Relaxed structures from a DFT study of 2H-MoTe2 (P63/mmc) with C on 2.08% of the Te sites (5.4×10²⁰ cm⁻³); bulk layered crystal, periodic array of neutral dopants, at the undoped r2SCAN+rVV10 lattice

They can include metastable forms, forms that only their symmetry keeps from distorting, and reference structures, such as a clean host or a free molecule. Many lattices were held, and may come from another functional.

A doped cell (1 C, 24 Mo and 47 Te atoms), relaxed in r2SCAN+rVV10 on the undoped crystal's lattice:
72
Lattice="0 12.2706 0 -10.6266 6.1353 0 0 0 14.1809" pbc="T T T"
Te -3.545 4.088 1.761
Te 0 4.096 1.758
Te -8.846 7.148 1.758
Te -5.311 7.155 1.763
Te -1.772 7.155 1.763
Te -7.081 10.223 1.762
Te -3.543 10.219 1.763
Te 0 10.218 1.762
Te -8.854 13.29 1.763
Te -5.315 13.29 1.763
Te -1.78 13.283 1.758
Te -7.084 16.355 1.763
Mo 0 2.041 3.537
Mo -5.314 5.109 3.561
Mo -1.772 5.108 3.558
Mo -7.084 8.178 3.558
Mo -3.542 8.176 3.562
Mo 0 8.175 3.562
Mo -8.854 11.243 3.559
Mo -5.312 11.245 3.561
Mo -1.77 11.243 3.559
Mo -7.084 14.312 3.562
Mo -3.542 14.313 3.558
Mo -8.856 17.378 3.559
Te -1.76 1.025 5.348
Te 0 4.073 5.348
Te -8.866 7.16 5.348
Te -3.541 4.085 5.357
Te -1.771 7.15 5.357
Te -5.316 7.156 5.357
Te -7.086 10.221 5.357
Te -3.539 10.223 5.357
Te 0 10.223 5.357
Te -8.855 13.285 5.357
Te -5.31 13.291 5.357
Te -7.087 16.358 5.357
Te -3.446 2.046 8.849
Te -1.72 5.034 8.85
Te -5.317 5.119 8.809
Te -8.898 5.195 8.849
Te -7.174 8.182 8.85
Te -3.538 8.182 8.814
Te -5.302 11.253 8.809
Te -1.722 11.33 8.849
Te -10.623 14.308 8.809
Te -7.08 14.317 8.813
Te -8.898 11.169 8.85
C -10.622 8.181 9.992
Mo -7.091 4.104 10.606
Mo -3.55 4.099 10.618
Mo -1.761 7.144 10.607
Mo -5.326 7.162 10.607
Mo -7.069 10.234 10.619
Mo -3.529 10.24 10.607
Mo -8.857 13.28 10.607
Mo -5.294 13.297 10.607
Mo -10.623 16.348 10.617
Mo -1.649 1.092 10.69
Mo -8.97 7.227 10.692
Mo -10.623 10.09 10.692
Te -3.546 2.054 12.416
Te -5.326 5.123 12.409
Te -1.778 5.117 12.417
Te -7.073 8.189 12.417
Te -3.539 8.182 12.39
Te -1.764 11.239 12.416
Te -8.842 11.253 12.417
Te -5.293 11.259 12.41
Te -10.623 14.299 12.409
Te -7.08 14.317 12.39
Te -8.855 17.373 12.416
Te -10.624 8.181 12.676
